First-principles data

Föppl-structure LiO, -0.8% biaxial strain in the (0001) plane / DFT (PBEsol) (remark: without LO-TO splitting) / highest optical phonon frequency at Γ 829 cm-1; vs experiment: unstrained LiO (P63/mmc): highest zone-centre phonon 790 cm⁻¹ (powder, Raman)